Calculated properties

skippenite (Bi₂Se₂Te) (R3̄m, No. 166); LDA (VWN); computed bandgap 0.59 eV; vs experiment: Bi2Se2Te (alloy, R-3m): band gap 0.25 eV (ARPES at 10-80 K)
monoclinic Si₂GeO₆ (C2, No. 5); rigid-ion Morse (force field); highest Gamma-point phonon wavenumber of the calculated cell 1049 cm^-1; energy relative to the composition-weighted average of SiO₂ and GeO₂ in their P3221 forms 7.774 meV/atom
trigonal NbMoCN (P3m1, No. 156); LDA; density of states N(E) averaged over approximately EF ± 0.4 eV 0.364 states/eV per atom
tetragonal zinc chloride (110) (I4̄2d, No. 122), film 10.3 angstroms in thickness; PBE; surface energy per unit area 0.21 J/m2